Calculated properties

## inyoite (CaB3O3(OH)5·4H2O)
optB88-vdW results
remark: it relaxed far from the starting structure
bulk modulus: 35 GPa

## tistarite (Ti2O3)
rev-vdW-DF2 results
bulk modulus: 224 GPa
measured: bulk modulus = 206.1 GPa (α-Al2O3 type, 300 K, isothermal, Hill average of single-crystal constants, ultrasonic pulse)

## Ni2Si (Pnma)
OFR2 results
bulk modulus: 215 GPa
measured: bulk modulus = 147 GPa (orthorhombic Pbnm, x-ray diffraction)

## fcc Sr
optB88-vdW results
bulk modulus: 13 GPa
measured: bulk modulus = 12 GPa (fcc)

## CaZn2 (Imma)
RPBE results
bulk modulus: 38 GPa

## NaCl-type TbN
LDA results
bulk modulus: 185 GPa
measured: bulk modulus = 176 GPa (high-pressure X-ray powder diffraction to 43 GPa)

## kagome CsTi3Bi5
BLYP results
bulk modulus: 18 GPa

## perovskite SmScO3
r2SCAN0 results
bulk modulus: 186 GPa

## hercynite (FeAl2O4)
revPBE+D3 results
remark: D3 may have made this false
bulk modulus: 193 GPa
measured: bulk modulus = 211 GPa

## rhombohedral perovskite LaAlO3
r2SCAN+D3 results
bulk modulus: 205 GPa
measured: bulk modulus = 177 GPa (rhombohedral perovskite, XRD)

## CeRhAs (Pnma)
rev-vdW-DF2, Reuss's bound, as under hydrostatic pressure results
bulk modulus: 90 GPa
measured: bulk modulus = 70 GPa (250 K, synchrotron powder XRD in a diamond anvil cell to 2.5 GPa)

## NbN (Fm-3m)
AM05 results
bulk modulus: 338 GPa
measured: bulk modulus = 292 GPa (single crystal, from measured single-crystal elastic constants)

## CsCl-type CsBr
MS2 results
bulk modulus: 15 GPa
measured: bulk modulus = 16 GPa (cubic, 293 K, polycrystalline average calculated from single-crystal elastic data)

## hexagonal close-packed Os
r2SCAN, Reuss's bound at 300 K results
bulk modulus: 419 GPa
measured: bulk modulus = 373 GPa (hcp, 298 K, annealed)

## rock-salt RbBr (Fm-3m)
r2SCAN+D3 results
bulk modulus: 15 GPa
measured: bulk modulus = 13.8 GPa

## rocksalt SmS (Fm-3m), 4f electrons in the valence
r2SCAN0 results
bulk modulus: 53 GPa
measured: bulk modulus = 47.6 GPa (X-ray)

## pyrite-type PtSb2 (Pa-3)
optB88-vdW results
bulk modulus: 102 GPa

## AlO(OH) (Pmn2_1)
revPBE results
bulk modulus: 131 GPa
measured: bulk modulus = 162.9 GPa (single crystal, Brillouin scattering)

## Be (P6_3/mmc)
MS2 results
bulk modulus: 127 GPa
measured: bulk modulus = 114.3 GPa (hexagonal, single crystal, 300 K, Reuss value from single-crystal elastic constants)

## BeAlSiO4(OH) (P2_1/c)
HSEsol results
bulk modulus: 160 GPa
measured: bulk modulus = 159 GPa (euclase, single crystal, isothermal, pressure derivative assumed 4, static compression)

## θ-CuAl2
rVV10 results
bulk modulus: 98 GPa
measured: bulk modulus = 117 GPa (powder, equation of state fit)

## Au
optB86b-vdW results
bulk modulus: 157 GPa
measured: bulk modulus = 167 GPa (fcc, 298 K)

## PbCrO4 (P2_1/c)
revTPSS results
bulk modulus: 43 GPa
measured: bulk modulus = 57 GPa (powder, 295 K, X-ray diffraction in a diamond cell)

## Ba2YCu3O7 (Pmmm)
r2SCAN+D3, Reuss's bound, as under hydrostatic pressure results
bulk modulus: 127 GPa
measured: bulk modulus = 106 GPa (powder, 0 K, ultrasonic pulse-echo)